Calculated properties

trigonal ordered CrW$_{0.5}$Mo$_{0.5}$N$_{2}$ (P3m1) by DFT-r2SCAN (remark: doubtful) -> density of states within about 0.4 eV of the Fermi level 0.569 states/eV per atom
monoclinic TaNbSe$_{3}$ (P2$_{1}$/m) by DFT-PBE -> volume 20.5 Å³/atom
orthorhombic ZrNbFe$_{2}$ (Amm2) by BLYP -> formation energy -0.08 eV/atom
hexagonal Y$_{2}$NiSi$_{3}$ (P6/mmm) by DFT-PBE -> largest spin moment on one atom 0.000 μB
GeSe, sheet by DFT-HSE06 -> ionization energy 4.48 eV
Ru3Ga (Fm-3m) by vdW-DF-C09 (remark: doubtful: it includes the strain energy of another functional's geometry) -> formation energy 0.16 eV/atom
trigonal CrTiNbN$_{3}$ (P$\bar{3}$m1) by PET-OMat-S (machine-learned potential) -> formation energy -1.04 eV/atom
tetragonal ordered PbHf$_{0.5}$Zr$_{0.5}$O$_{3}$ (P4/mmm) by DFT-PBE -> volume 14.4 Å³/atom
cubic Sc$_{3}$SnC (Pm$\bar{3}$m) by RPBE -> Poisson's ratio (Hill average) 0.176, longitudinal speed of sound in a polycrystal 6.581 km/s, transverse speed of sound in a polycrystal 4.128 km/s, elastic Debye temperature 505.7 K
trigonal SnSi$_{5}$C$_{3}$Ge$_{3}$ (P3m1) by PBEsol+D3(BJ) (remark: doubtful: it includes the strain energy of another functional's geometry) -> formation energy 0.37 eV/atom
tetragonal TiTaNbCo$_{9}$ (P4mm), under biaxial strain of +2.4% in the (001) plane by PET-OMAD-S (machine-learned potential) -> volume 11.6 Å³/atom
monoclinic SiSeCl$_{2}$ (C2/m) by PET-OMAD-S (machine-learned potential) (remark: doubtful: it includes the strain energy of another functional's geometry) -> formation energy -0.24 eV/atom
trigonal Mg$_{2}$SiO$_{4}$ (P$\bar{3}$m1), at 7.5 GPa by rigid-ion Morse (force field) -> enthalpy relative to the Pnma structure 72.88 meV/atom
monoclinic SnO$_{2}$ (C2/c) by MACE-MPA-0 (machine-learned potential) -> volume 17.0 Å³/atom; vs experiment: SnO2 (P42/mnm): volume 11.97 Å³/atom (diffraction)
tetragonal ordered Hf$_{0.5}$Ti$_{0.5}$O$_{2}$ (I$\bar{4}$m2), ε_[001] = +1%, uniaxial by RPBE -> energy relative to the unstrained cell 0.463 meV/atom, uniaxial stress, positive in tension 1.208 GPa
pyrite-type PtSb$_{2}$ by DFT-PBE (remark: without LO-TO splitting) -> highest zone-center phonon frequency 186 cm-1; vs experiment: highest zone-centre phonon 202 cm⁻¹ (single crystal, 295 K, far-infrared reflectivity)